We ran r2SCAN+D3 on cubic Hf3N4 (I-43d) and found that its stiffness matrix element C33 is 431 GPa, its stiffness matrix element C44 is 118 GPa and its stiffness matrix element C66 is 118 GPa.
We ran r2SCAN on ZrSe3 (P2_1/m, No. 11) and found that its cohesive energy (Ec) is 4.55 eV per atom.
When Magnéli phase Ti4O7 is calculated with AM05, the magnetic moment per atom is 0.06 Bohr magnetons per atom.
When yttrium aluminum garnet (Y3Al5O12) (on the r2SCAN structure) is calculated with r2SCAN0, the computed bandgap energy is 7.37 eV. In experiments on it, the optical gap is 6.5 eV (295 K, absorption onset).
We ran SCAN on Th2Se5 (Pbcn, No. 60) and found that its volume is 24.4 Å³ per atom. Measurements on it find a volume of 24.07 Å³/atom (diffraction).
When Ba6Al4(B6O13)(B6O14)(BO3)2 (P-1) is calculated with revPBE, the formation enthalpy is -2.62 eV per atom.
When CoPS3 (C2/m, No. 12) is calculated with revPBE+D3, the formation enthalpy is -0.32 eV per atom.
When GdAgGe (P-62m) is calculated with LDA, the P-wave velocity is 4.28 km/s, the S-wave velocity VS is 2.41 km/s and the characteristic Debye temperature Θ is 294 K.
We ran revPBE+D3 on V2GeC (P63/mmc) (remark: the same as without the splitting, since it is a metal in revPBE+D3) and found that its maximum phonon frequency at Γ with the non-analytical term correction is 709 cm⁻¹.
We ran r2SCAN+D3 on B2 CoAl and found that its stiffness matrix element C33 is 338 GPa, its stiffness matrix element C44 is 167 GPa and its stiffness matrix element C66 is 167 GPa.
We ran revPBE+D3 on LuNi2B2C (I4/mmm, No. 139) and found that its formation enthalpy is -0.52 eV per atom.
We ran SCAN on Nb4AlC3 (P63/mmc) and found that its formation enthalpy is -0.63 eV per atom.
When Rb2TeI6 (Fm-3m, No. 225) (on the r2SCAN+rVV10 structure) is calculated with LC-ωPBE, the computed bandgap energy is 5.31 eV. In the lab, Rb2TeI6 (P4/mnc) shows an optical gap of 1.46 eV (300 K, diffuse reflectance).
When CeVO4 (I4_1/amd, No. 141) is calculated with MS2, the computed bandgap energy is 0.00 eV. As measured, it has a band gap of 1.8 eV (powder, diffuse reflectance).
We ran LDA on cubic Gd2O3 and found that its computed bandgap energy is 2.98 eV. In the lab, it shows a band gap of 5.3 eV (bixbyite).
We ran LAK on FeB-type YNi and found that its unit cell dimension a is 7.343 Å, its unit-cell edge length b is 4.121 Å and its cell length c is 5.598 Å. Experiment gives it a = 7.12 Å (single crystal, single-crystal rotation and Weissenberg X-ray photographs, on the paper's own axes).
When ZrAu2 (I4/mmm, No. 139) is calculated with HSEsol, the volume is 18.2 Å³ per atom.
When Pb (Fm-3m) is calculated with LAK, the stiffness matrix element C33 is 39.0 GPa, the stiffness matrix element C44 is 13.4 GPa and the stiffness matrix element C66 is 13.4 GPa. In experiments on it, the C44 is 14 GPa (fcc, single crystal).
We ran vdW-DF-cx on cubic Na2WO4 and found that its unit cell dimension a is 9.165 Å. In the lab, Na2WO4 (Fd-3m) shows a = 9.13 Å (298 K, diffraction).
We ran MS2 on antifluorite Li2Te (Fm-3m, No. 225) and found that its formation enthalpy is -1.09 eV per atom. When Li2Te (Fm-3m) is measured, the formation enthalpy is -85 kcal/mol (298 K).
When Zr2Co (I4/mcm, No. 140) is calculated with r2SCAN, the formation enthalpy is -0.16 eV per atom. In experiments on Zr2Co (I4/mcm), the formation enthalpy is -0.2736 eV/atom (298 K, direct synthesis calorimetry).
When Zn2MoO4(SeO3) (P21) (on the r2SCAN structure) is calculated with r2SCAN0, the computed bandgap energy is 6.33 eV.
We ran B3LYP on wolframite-type MnMoO4 (P2/c, No. 13) and found that its unit cell dimension a is 4.832 Å, its unit-cell edge length b is 5.871 Å, its cell length c is 4.977 Å and its beta is 90.54 deg.
We ran PET-OMAD, harmonic, on a structure that the potential relaxed and DFT didn't on α-CsCl (Pm-3m) and found that its zone-center TO phonon frequency is 90.9 cm⁻¹. In the lab, CsCl (Pm-3m) shows a zone-centre TO phonon of 100.9 cm⁻¹.